## Tl₅BiO₄ (P2/m)
r²SCAN with spin-orbit coupling results
signed inversion gap at the r2SCAN level (positive if normal, negative if inverted): -0.09 eV

## Sr₂C₆P (P3̄m1)
r²SCAN+rVV10 results
formation energy from the elements: -0.45 eV/atom

## RbCuO (Cmcm)
r²SCAN results
electronic contribution to the dielectric constant from r2SCAN: 3.67

## LiCuSe (P4/nmm)
r²SCAN results
atomic volume: 16.6 Å3/atom

## LuMgCuAs₂ (P3m1)
r²SCAN, on the structure from HSE06 results
electronic contribution to the dielectric constant (r2SCAN): 12.71

## Mn₂BiSb (P6̄m2)
r²SCAN results
largest atom-resolved magnetic moment: 4.01 μ_B
volume magnetization μ0M: 0.98 T
abs(P(EF)): 5 %
FM stabilisation energy against the most favourable competing order: 136 meV per magnetic atom

## Hg₄Nb₃S₆ (P6̄2m)
r²SCAN+rVV10 results
formation energy from the elements: -0.89 eV/atom

## ScBeB4 (Cmmm)
r²SCAN results
volumetric mass density: 3.17 g/cm^3
formation energy with respect to competing phases: -11 meV atom⁻¹
E_coh: 5.96 eV/atom
electronic density of states at the Fermi level N(EF): 0.12 per eV per atom

## Ta₂W₅Ru (Fmmm), wavelength: 633, thickness: 10
GGA-PBE results
CIELAB chroma C*ab: 3
solar absorptance of a flat surface: 35 %
visible light transmittance of a film 10 nm thick: 15 %
bandwidth of hyperbolic dispersion: 0.00 eV
reflectance difference between polarizations at 633 nm: 3 points
average C_abs/V of a small sphere in water (λ = 400–700 nm): 10.5 μm² per μm³

## magnesium orthogermanate (P4₁22)
HSE results
calculated Eg: 5.70 eV
experiment: Mg2GeO4 (spinel, Fd-3m): optical gap 5.1 eV (film, spectroscopic ellipsometry)

## BaIr₂B₂ (Fddd)
r²SCAN results
calculated Eg: 0.00 eV

## Hg₂SiF₆ (P3m1)
r²SCAN results
total magnetic moment per atom: 0.00 μ_B/atom

## Li₆InSb (P4/mmm)
r²SCAN results
volumetric mass density: 3.21 g/cm^3
formation energy with respect to competing phases: 31 meV atom⁻¹
E_coh: 2.29 eV/atom
electronic density of states at the Fermi level N(EF): 0.24 per eV per atom

## rubidium auride (I4₁/amd)
r²SCAN results
volumetric mass density: 6.49 g/cm^3
E_coh: 2.41 eV/atom
experiment: RbAu (CsCl type, Pm-3m): density 6.78 g/cm³

## Rh₂SbTe₂ (P6₃/mmc)
r²SCAN+rVV10 results
volumetric mass density: 8.76 g/cm^3
formation energy with respect to competing phases: 45 meV atom⁻¹
E_coh: 4.35 eV/atom
electronic density of states at the Fermi level N(EF): 0.40 per eV per atom

## Cs2TeBr6 (P-3m1)
r²SCAN results
atomic volume: 37.8 Å3/atom
experiment: Cs2TeBr6 (Fm-3m): volume 35.85 Å³/atom (diffraction)

## ThTe2Br2 (C2/m)
r²SCAN+rVV10 results
volumetric mass density: 6.10 g/cm^3
formation energy with respect to competing phases: 14 meV atom⁻¹
E_coh: 4.30 eV/atom

## KAu(BrO₃)₄ (P1)
DD-r²SCANH with spin-orbit coupling results
lowest direct band-to-band transition energy minus band gap in DD-r2SCANH: 0.02 eV

## CdI2-type iridium ditelluride
r²SCAN results
formation energy from the elements: -0.31 eV/atom

## ZrCBr (C2/m)
r²SCAN+rVV10 results
calculated Eg: 0.00 eV

## Sb₂As₂Se₅I₂ (C2)
a switching path (energies and Berry phases in r²SCAN+rVV10) results
intrinsic coercive field: 6.1 MV/cm

## TcP (Pnma)
GGA-PBEsol results
ωln: 24.4 meV
defect-free London length λL: 71 nm
ξ0 (clean limit): 95 nm
superconducting gap variation over the Fermi surface: 57 %
λ⟨ω²⟩: 463 meV²

## CaCdSn2O6 (R3)
r²SCAN results
electron band mass: 0.27 m0

## Cs₂TlAlH₆ (Fm3̄m)
a calculation of effective masses (r²SCAN on HSE06's structure, without spin-orbit coupling) results
hole effective mass in the lightest direction: 0.40 m0
largest principal effective mass of holes: 0.40 m0
energy separation between the highest and second-highest valence bands at the VBM k-point: 1.08 eV
smallest vertical gap to the next band up among states near the conduction band edge: 1.98 eV
smallest energy separation to the next band among states near the valence band maximum: 0.99 eV
abs(Ec↑ − Ec↓): 0.00 eV